rhombohedral KTe2Y [R-3m, no. 166] by HSE06 -> calculated smallest valence-to-conduction band separation at the same k-point 3.02 eV
CoWCl5 [C2221] by r2SCAN+U+rVV10 -> E_f -1.0 eV/atom
monoclinic HfO8W2 [P2, no. 3] by r2SCANh -> calculated band gap Eg 4.3 eV
orthorhombic LuMnRbTe3 [Cmcm, no. 63] by r2SCAN+rVV10 -> G 15 GPa, E 37 GPa
VO [R-3] by r²SCAN -> crystallographic density Dx 5.40 g/cm^3, cohesion energy 6.00 eV/atom; vs measured: VO (Fm-3m): cohesive energy 6.193 eV per atom (heats of formation); VO (rock-salt, Fm-3m): density 5.55 g/cm³ (298 K, highly defective lattice with vacancies, pyknometry)
V6Ge2C [P-3m1] by r²SCAN -> mean atomic volume 13 Å^3/atom
KFeS2 [I-42d] by PBE -> largest local moment 2.92 μ_B, saturation magnetization 0.00 T, energy gain of the FM state over the most stable alternative spin configuration -404.5 meV per magnetic atom; vs measured: KFeS2 (phase not stated): ordered moment 2.37 μB (single crystal, for Fe, 77 K, neutron diffraction)
orthorhombic K2NiP2 [Cmcm, no. 63] by r²SCAN -> crystallographic density Dx 2.71 g/cm^3, cohesion energy 3.21 eV/atom
tetragonal double perovskite CdO6Sr2W by r2SCAN+rVV10 -> crystallographic density Dx 6.99 g/cm^3, energy relative to the most stable decomposition products 17 meV per atom, cohesion energy 5.74 eV/atom
triclinic Hf2InNbO8 [P1, no. 1] by r²SCAN -> crystallographic density Dx 8.33 g/cm^3, energy relative to the most stable decomposition products 43 meV per atom, cohesion energy 6.80 eV/atom
tetragonal H2LiPt [P4/mmm, no. 123] by r²SCAN -> crystallographic density Dx 9.63 g/cm^3, energy relative to the most stable decomposition products 19 meV per atom, cohesion energy 3.41 eV/atom, Fermi-level density of states 0.13 per eV per atom
tetragonal O4RbScSi [I-4, no. 82], compare: mixture by LDA against the same mixture -> LDA energy relative to the mixture of competing phases 75 meV per atom
LaMnPO [P4/nmm] by HSE06 -> calculated smallest valence-to-conduction band separation at the same k-point 1.86 eV, crystallographic density Dx 5.38 g/cm^3; vs measured: band gap 1.0 eV (295 K, infrared transmission)
tetragonal Cs4Te4Ti [P-421c, no. 114] by PBE -> total magnetic moment per atom 0.0 μB per atom
Y2Cu6Be11 [R-3m] by PBE -> compression modulus 113 GPa
monoclinic CaO4Sb2 [C2/m, no. 12] by r2SCAN+rVV10 -> crystallographic density Dx 5.04 g/cm^3, energy relative to the most stable decomposition products 16 meV per atom, cohesion energy 4.81 eV/atom
monoclinic ClHOZn [P21, no. 4] by r²SCAN -> total magnetic moment per atom 0.0 μB per atom
rhombohedral Bi2PbSe4 [R-3m, no. 166] by r²SCAN -> E_f -0.5 eV/atom
MnIrSn [P4/nmm] by r²SCAN -> largest local moment 4.01 μ_B, saturation magnetization 0.90 T, Fermi-level spin polarization magnitude 9 %, energy gain of the FM state over the most stable alternative spin configuration 16.8 meV per magnetic atom
CeFe3Rh12 [I4/mmm] by r²SCAN -> E_f -0.2 eV/atom
cubic BeF4Li2 [Fd-3m, no. 227] by G0W0 with the Bethe-Salpeter equation (from r2SCAN) -> calculated optical gap E_opt from G_0W_0 plus the Bethe-Salpeter equation 12.78 eV, lowest direct excitonic transition energy from G₀W₀ and the Bethe–Salpeter equation 12.78 eV, calculated binding energy of the exciton associated with the optical gap 1.94 eV
Cu3CrF12 [P21/m] by r2SCAN+U -> crystallographic density Dx 4.15 g/cm^3, energy relative to the most stable decomposition products 17 meV per atom
rhombohedral LiNOTh [R-3m, no. 166] by r²SCAN -> calculated smallest valence-to-conduction band separation at the same k-point 2.60 eV
MnAg11O2 [C2/m] by r²SCAN -> crystallographic density Dx 9.55 g/cm^3, energy relative to the most stable decomposition products 23 meV per atom, cohesion energy 3.30 eV/atom, Fermi-level density of states 0.30 per eV per atom